Computed values

With DFT-PBEsol, we obtain for a Vac(Rb)^{0} center (10-fold site) in AuO2PoRb5 in P4/mmm, no. 123 (36-atom supercell) a calculated largest energy gap near the Fermi level of 1.334 eV and a calculated occupied-unoccupied gap of 0.000 eV.

Calculations on Cs2GeSb2 in C2/c, no. 15 with mTASK yield a calculated largest energy gap near the Fermi level of 1.512 eV and a calculated occupied-unoccupied gap of 1.512 eV.

With hybrid DFT (HSE06), we obtain for In substituting for Ge in ZnGeO3 in Pnma (1 in 8) a calculated largest energy gap near the Fermi level of 3.321 eV, a calculated occupied-unoccupied gap of 0.000 eV, a net μ_spin per cell of 1 μ_B and a maximum spin magnetic moment on a single atom of 0.167 μ_B.

With HSE06+D3(BJ), we obtain for Hf3S2Se3Te in Cm, no. 8 a calculated largest energy gap near the Fermi level of 0.687 eV and a calculated occupied-unoccupied gap of 0.687 eV.

Calculations on C substituting for O (site 1 of 2) in ScAlO3 perovskite in Pnma (8.33% C) with hybrid DFT (HSE06) yield a calculated largest energy gap near the Fermi level of 1.749 eV, a calculated occupied-unoccupied gap of 1.677 eV and a net μ_spin per cell of 2 μ_B.

With hybrid DFT (HSE06), we obtain for a Ga(Ge) center in germanium(II) iodide in P63mc, no. 186 (1/8 substitution) (remark: doubtful: the moment doesn't fit the electron count, so bands are partly filled on this k-mesh) a calculated largest energy gap near the Fermi level of 1.292 eV, a calculated occupied-unoccupied gap of 0.000 eV, a net μ_spin per cell of 0.501 μ_B and a maximum spin magnetic moment on a single atom of 0.167 μ_B. Experimentally, undoped GeI2 (P-3m1) has a band gap of 2.59 eV (optical measurement).

With PBEsol+D3, we obtain for gamma-GaSe in R3m a calculated largest energy gap near the Fermi level of 0.861 eV and a calculated occupied-unoccupied gap of 0.861 eV. Experimentally, GaSe (R3m) has a band gap of 2.0 eV.

With hybrid DFT (HSE06), we obtain for barium metaniobate in Pbam, no. 55 a calculated largest energy gap near the Fermi level of 4.140 eV and a calculated occupied-unoccupied gap of 4.140 eV. In the lab, BaNb2O6 (C2221) shows a band gap of 3.77 eV (powder, diffuse reflectance).

With hybrid DFT (HSE06), we obtain for a Nb(Cu) center in stannite-type copper zinc tin sulphide (1/10 substitution) (remark: doubtful: the moment doesn't fit the electron count, so bands are partly filled on this k-mesh) a calculated largest energy gap near the Fermi level of 0.312 eV, a calculated occupied-unoccupied gap of 0.000 eV, a net μ_spin per cell of 0.750 μ_B and a maximum spin magnetic moment on a single atom of 0.834 μ_B.

Calculations on rhombohedral LaAlO3 in R-3c with revPBE0+SOC yield a calculated largest energy gap near the Fermi level of 6.276 eV and a calculated occupied-unoccupied gap of 6.276 eV. Measurements on it find a band gap of 5.6 eV (single crystal, optical measurement).

Calculations on a Nb(Mg) center in magnesium monoxide (12.5% Nb doping) with HSEsol yield a calculated largest energy gap near the Fermi level of 4.019 eV, a calculated occupied-unoccupied gap of 1.221 eV, a net μ_spin per cell of 3 μ_B and a maximum spin magnetic moment on a single atom of 1.675 μ_B. Experimentally, undoped MgO (rock-salt, Fm-3m) has a band gap of 7.8 eV (approximate).

Calculations on a Vac(Br)^{0} center (site 2 of 2) in AsBr5Cs2 in I4mm, no. 107 (32-atom supercell) with evGW@r²SCAN yield a calculated largest energy gap near the Fermi level of 4.033 eV and a calculated occupied-unoccupied gap of 4.033 eV.

With hybrid DFT (HSE06), we obtain for a sheet of LuOBr a calculated largest energy gap near the Fermi level of 5.111 eV and a calculated occupied-unoccupied gap of 5.111 eV.

Calculations on GeO8SnZn4 in I-4m2, no. 119 with AM05 yield a calculated largest energy gap near the Fermi level of 0.908 eV and a calculated occupied-unoccupied gap of 0.908 eV.

Calculations on Te substituting for S in LiTlSSe in C2 (1 in 10) with DD-RSH-CAM yield a calculated largest energy gap near the Fermi level of 2.043 eV and a calculated occupied-unoccupied gap of 2.043 eV.

With r²SCAN+D3(BJ), we obtain for Ag6NbS8Ta in P-4m2, no. 115 a calculated largest energy gap near the Fermi level of 1.913 eV and a calculated occupied-unoccupied gap of 1.913 eV.